Simulation summary

When unstrained Re3B (Cmcm) is measured, the volume is 12.21 Å³/atom (diffraction). When Re3B in Cmcm (biaxially strained by -0.5% in the (001) plane) is calculated with PET-OMat-S (machine-learned potential), the volume is 12.5 Å³/atom.
Measurements on unstrained HfSiO4 (I41/amd) find a volume of 10.73 Å³/atom (diffraction). When HfSiO4 in Cmmm (-0.75% uniaxial strain along [001]) is calculated with PBE, the volume is 10.3 Å³/atom.
When HfTi2C3 in C2/m (-2% uniaxial strain along [100]) is calculated with PBE, the volume is 10.9 Å³/atom.
We ran PET-OMAD-S+D3(BJ) (machine-learned potential) on RbAlSiO4 in P6_3 (ε_[11-20] = -1.5%, uniaxial) and found that its volume is 14.6 Å³/atom.
In experiments on Cs2NaYCl6 (Fm-3m), the volume is 30.97 Å³/atom (diffraction). We ran PET-OMat-S (machine-learned potential) on cesium sodium yttrium chloride (Cs2NaYCl6) in P4/mmm (ordered, space group P4/mmm, 33% unlike pairs) and found that its volume is 33.5 Å³/atom.
We ran LDA on ordered Ga0.75Al0.25As in Cm (biaxially strained by -1.5% in the (010) plane) and found that its volume is 21.9 Å³/atom.
In the lab, unstrained Si3N4 (P31c) shows a volume of 10.49 Å³/atom (diffraction). When alpha-silicon nitride (ε_[1-100] = -1%, uniaxial) is calculated with r2SCAN, the volume is 10.4 Å³/atom.
We ran PBE on ordered Sn0.75Si0.25O2 in Cmmm (ε_[001] = +2%, uniaxial) and found that its volume is 11.4 Å³/atom.